DFT (r2SCAN) gives PbCuPF (P4/mmm) a volume of 18.8 Å^3/atom. GFN1-xTB (tight binding) predicts that the gallium aluminum arsenide Ga4Al3As7 (Cm) (Cm ordering, 48% unlike pairs) has a volume of 23.0 Å^3/atom. PET-OMAD-S+D3(BJ) (machine-learned potential) predicts that CaCdF4 (P4/mmm) (+1.6% biaxial strain in the (100) plane) has a volume of 13.1 Å^3/atom. DFT (r2SCAN) predicts that the Ru-Rh compound RuRh (C2) (-0.5% isotropic strain within the (010) plane) has a volume of 13.6 Å^3/atom. When unstrained O3 Si1 Zn1 (C2/c) is measured, the volume is 11.05 Å³/atom (diffraction). SevenNet-0 (machine-learned potential) gives O3 Si1 Zn1 (R32) (uniaxial strain ∥ [0001]: +1.2%) a volume of 9.2 Å^3/atom. PET-OMAD-S (machine-learned potential) gives the lithium niobium bismuth oxide Li2NbBiO6 (R3) (R3 ordering, 70% unlike pairs) a volume of 11.7 Å^3/atom. DFT (PBE) predicts that the hafnium zirconium titanium oxide HfZrTi2O8 (Amm2) has a volume of 10.8 Å^3/atom. PET-OMAD-S (machine-learned potential) predicts that GeSSe (C2) (C2 order) has a volume of 25.1 Å^3/atom. In the lab, Au (Fm-3m) shows a volume of 16.96 Å³/atom (diffraction). DFT (PBE) predicts that Au (Im-3m) has a volume of 18.2 Å^3/atom. PET-MAD-S 1.6 (machine-learned potential) predicts that LiCdPtSn (F-43m) has a volume of 17.3 Å^3/atom. Experiment gives unstrained SnO (P4/nmm) a volume of 17.48 Å³/atom (diffraction). PBE+D3(BJ) gives tetragonal SnO (+0.8% isotropic strain within the (001) plane) a volume of 17.7 Å^3/atom. When unstrained CrP (Pnma) is measured, the volume is 12.47 Å³/atom (diffraction). PET-OMat-S (machine-learned potential) gives MnP-type CrP (-4.5% isotropic strain within the (100) plane) a volume of 11.5 Å^3/atom.